First-principles data

| Crystal | Space group | System | Theory | Volume [Å³ per atom] | measured |
|---|---|---|---|---|---|
| AgTlI4 | I-4 | at 3 GPa | WC | 34 | - |
| BaAsF | No. 63 | -1% biaxial strain in the (001) plane | rev-vdW-DF2 | 24 | - |
| NbW<sub>2</sub>C<sub>2</sub>N | No. 38 | - | optPBE-vdW | 11 | - |
| cesium rubidium aluminum chloride Cs<sub>2</sub>RbAlCl<sub>6</sub> | No. 225 | - | rev-vdW-DF2 | 32 | - |
| BeAl2Te2Se2 | P1 | - | r²SCAN | 26 | - |
| Ca2PtB | R3m | - | SevenNet-l3i5 (machine-learned potential) | 23 | - |
| silver bismuthate | No. 12 | - | SevenNet-0 (machine-learned potential) | 16 | AgBiO3 (R-3): volume 14.81 Å³/atom (diffraction) |
| Heusler MnCo<sub>2</sub>Sb | - | - | r²SCAN | 13 | - |